Calculated properties

Crystal, Space group, System, Functional, Result, experiment
Ba2ZnS3, "Pnma, No. 62", -, GW (G₀W₀@r2SCAN), calculated band gap 3.19 eV, "band gap = 3.18 eV (powder, optical absorption spectrum)"
Pt2PdSe6, P-31m, P-31m order with 67% unlike pairs, OFR2, density of states within about 0.4 eV of the Fermi level 0.293 states/eV per atom, -
ZnS, I4/m, -, r2SCAN, volume 23.3 Å³/atom, "ZnS (10-layer polytype, P63mc): volume = 19.76 Å³/atom (diffraction)"
AgSb2Br12, "P-1, No. 2", under biaxial strain of +1.2% in the (001) plane, rVV10, "density of states within about 0.4 eV of the Fermi level 0.620 states/eV per atom; energy relative to the unstrained cell 0.485 meV/atom; mean in-plane stress, positive in tension 0.257 GPa", -